DFT results

compound & symmetry & system & functional & calculated direct gap Eg^dir [eV] & observed \\
\hline
Cs2AgVS4 & Fddd, orthorhombic & on the r2SCAN+rVV10 structure & G₀W₀@HSE06 & 3.21 & - \\
Cu3PS4 & Pmn21 & - & HSE06 & 2.52 & - \\
chalcopyrite CuGaSe2 & - & on the r2SCAN structure & HISS & 1.82 & band gap = 1.6 eV \\
portlandite Ca(OH)2 & - & - & r²SCANh & 5.80 & - \\
chalcopyrite MgSiP2 & I-42d & on the r2SCAN structure & evGW0 & 2.43 & band gap = 2.34 eV (chalcopyrite, UV-vis-NIR transmittance) \\
cubic perovskite SrTiO3 & - & - & BLYP & 2.17 & smallest direct gap = 3.75 eV (cubic perovskite, Γ-Γ) \\
Bi12SiO20 & I23, cubic & - & HSEsol & 3.91 & - \\
scheelite-type PbMoO4 & - & on the r2SCAN structure & B3LYP & 4.29 & - \\
Cs2HgCl4 & Pnma, orthorhombic & - & r²SCANh & 4.22 & - \\
TlHgCl3 & Pnma, orthorhombic & on the r2SCAN+rVV10 structure & LC-ωPBE & 8.40 & band gap = 2.74 eV (single crystal, 292 K, optical absorption edge) \\
La3LuSe6 & Pnnm, orthorhombic & - & RPBE & 0.66 & band gap = 1.26 eV (powder, diffuse reflectance) \\
orthorhombic EuF3 & - & - & HSE06+D3 & 5.06 & - \\
marcasite-type OsP2 & - & - & HSE06+D3 & 1.89 & - \\
rock-salt RbI & Fm-3m & - & revTPSS & 4.22 & band gap = 6.1 eV (rocksalt) \\
NaYTe4O10 & P42/nbc & on the r2SCAN structure & an optimally tuned hybrid with spin-orbit coupling & 5.38 & - \\
Li2CdGeS4 & Pmn21 & on the r2SCAN structure & QSGW with the vertex & 4.28 & band gap = 3.15 eV \\
Bi12GeO20 & I23, cubic & - & HSE06, corrected for spin-orbit coupling & 3.57 & - \\
Ba3Bi2TeO9 & P-3c1 & - & BEEF-vdW & 2.32 & - \\
KInS2 & C2/c, monoclinic & on the r2SCAN+rVV10 structure & HSE06 with spin-orbit coupling & 3.22 & - \\
wurtzite MgTe & - & on the r2SCAN+rVV10 structure & CAM-B3LYP & 5.99 & band gap = 3.49 eV (β, wurtzite, direct) \\
AsI3 & R-3, rhombohedral & on the r2SCAN+rVV10 structure & QSGW with the vertex & 3.24 & - \\
K2AgIn3Se6 & C2/c, monoclinic & - & PBEsol & 1.08 & - \\
chalcopyrite ZnSiP2 & - & - & HSEsol & 1.87 & smallest direct gap = 2.96 eV (298 K) \\
Tl3VS4 & I-43m & on the r2SCAN+rVV10 structure & r²SCANh & 2.70 & band gap = 1.76 eV (cubic, photoconductivity) \\